DFT results

When MgZnO2 (space group P3m1) (ε_[11-20] = -2.25%, uniaxial) is calculated with rigid-ion Morse (force field), the cell volume per atom is 11.8 Å³/atom.

We ran GGA-PBE on cubic perovskite SrSnO3 and found that its conduction-band effective mass is 0.18 mₑ.

When Ag3Cu3Sn2 (space group Pmm2) (biaxially strained by +0.75% in the (100) plane) is calculated with r²SCAN, the electronic density of states near the Fermi level (within about 0.2 eV) is 0.260 states/eV per atom and the ⟨σ∥⟩ (tension positive) is 0.573 GPa.

When Ga6N3P2As (space group P3m1) is calculated with DFT-LDA, the computed energy gap is 0.00 eV.

We ran MS2 on ZnPb3 (space group P63/mmc) and found that its cell volume per atom is 26.4 Å³/atom.

When NbNiGe2Si2 (space group C2) (external pressure of 5 GPa) is calculated with GGA-PBEsol, the cell volume per atom is 14.0 Å³/atom.

Measurements on unstrained AuCu3 (Pm-3m) find a volume of 13.08 Å³/atom (diffraction). We ran GGA-PBEsol on auricupride (AuCu3) (ε_[001] = +2%, uniaxial) and found that its cell volume per atom is 12.9 Å³/atom.

When InGa2N3 (space group R3) is calculated with r²SCANh, the computed minimum direct band gap is 1.909 eV.

When ZrSi5Ge6 (space group Cm) is calculated with r²SCAN, the average Zr-site bond length (4 nearest neighbors) is 2.704 Å.

We ran DFT-LDA on TaWS3Se (space group P3m1) (remark: doubtful: it includes the strain energy of another functional's geometry) and found that its formation enthalpy is -1.00 eV/atom.

When AgCu3InBi (space group P-6m2) is calculated with LAK, the electronic density of states near the Fermi level (within about 0.2 eV) is 0.304 states/eV per atom.

As measured, BeBr2 (Ibam) has a = 5.569, b = 10.405, c = 5.543 Å (diffraction, on the paper's own axes). As measured, unstrained BeBr2 (orthorhombic, Ibam) has a density of 3.465 g/cm³ (298 K). When SiS2-type BeBr2 (ε_[001] = -3.6%, uniaxial) is calculated with PBE+D3(BJ), the lattice parameter a is 5.519 Å, the length of lattice vector b is 10.58 Å, the lattice constant c is 5.301 Å, the theoretical density is 3.622 g/cm³, the average nearest-neighbor distance is 2.180 Å and the minimum first-shell distance around Be is 2.180 Å.

We ran HSE06@PBE on a sheet of HfZrS2Se2 (+3% biaxial strain in its plane) and found that its computed minimum direct band gap is 2.025 eV.

When Sn3Ge5 (space group P3m1) (+2.25% strain along [11-20], no Poisson relaxation) is calculated with PW91, the electronic density of states near the Fermi level (within about 0.2 eV) is 0.114 states/eV per atom.

In experiments on BaTiO3 (P4mm), the smallest direct gap is 3.05 eV (298 K, optical absorption). We ran GW (G0W0@LDA) on rhombohedral BaTiO3 (space group R3m) and found that its computed minimum direct band gap is 4.324 eV.

When Bi3Te2Se (space group P3m1) is calculated with PBE+D3(BJ), the formation enthalpy is -0.23 eV/atom.

We ran PBE+D3(BJ) on Al3BP4 (space group P-43m) and found that its computed energy gap is 1.05 eV.

We ran GGA-PBEsol on CdMg2CoO4 (space group Pm) and found that its maximum spin magnetic moment on a single atom is 2.509 μ_B.

We ran DFT-LDA on Ti2AgCu (space group P4mm) and found that its cell volume per atom is 14.7 Å³/atom.

When a two-dimensional crystal of ReSeTe is calculated with revPBE, the electron work function is 4.00 eV.

When LaHfNO2 (space group I2_12_12_1) is calculated with r²SCAN, the cell volume per atom is 13.9 Å³/atom.

We ran DFT-LDA on a two-dimensional crystal of TaMoS4 and found that its electron work function is 6.24 eV.

We ran DFT-LDA on Fe9NiPtPd (space group Pm) and found that its electronic density of states near the Fermi level (within about 0.4 eV) is 1.064 states/eV per atom, its spin polarization near the Fermi level is -43.69 % and its maximum spin magnetic moment on a single atom is 2.683 μ_B.

We ran AM05 on WMo2 (space group P-3m1) (biaxially strained by +1.2% in the (0001) plane) and found that its electronic density of states near the Fermi level (within about 0.2 eV) is 0.571 states/eV per atom and its ⟨vF⟩ is 7.262 10⁵ m/s.

When KNaI2 (space group R-3m) is calculated with GGA-PBEsol (remark: without LO-TO splitting), the maximum zone-center phonon frequency (no LO-TO splitting) is 151 cm-1.

When Si0.5Ge0.5 (alloy, amorphous) is measured, the optical gap is 1.43 eV (film, hydrogenated a-Si,Ge:H, about 50 at.% Ge, magnetron sputtered, Tauc plot). We ran GGA-PBE on wurtzite SiGe (external pressure of 4 GPa) and found that its computed energy gap is 0.34 eV.

When Cu4AlGa3O8 (space group P-3m1) is calculated with PBE+D3(BJ), the computed energy gap is 0.92 eV.

We ran GGA-PBE on LiBiSe2 (space group P4mm) and found that its formation enthalpy is -0.66 eV/atom.

Experiment gives Y (P63/mmc) a volume of 33.79 Å³/atom (diffraction). We ran GGA-PBEsol on hcp Y (space group P63/mmc) and found that its cell volume per atom is 31.1 Å³/atom.

When SnGeSi2O8 (space group C2) (ε_[100] = -2%, uniaxial) is calculated with rigid-ion Morse (force field), the cell volume per atom is 18.8 Å³/atom.

When Cd4HgS5 (space group Imm2) (+3% (001) biaxial strain, out-of-plane dimension fixed) is calculated with HSE06+D3(BJ), the computed energy gap is 1.59 eV.

We ran r²SCAN on Cd2SeTe (space group Cm) (biaxially strained by +2% in the (001) plane) and found that its directional harmonic mean hole mass ⟨1/mh*⟩⁻¹ is 0.258 mₑ, its energy relative to the unstrained structure is 5.993 meV/atom and its ⟨σ∥⟩ (tension positive) is 1.472 GPa.